Simulation summary

fcc silver by DFT-PBEsol => atomic volume 16.6 A^3/atom [experiment: volume = 16.87 Å³/atom (diffraction)]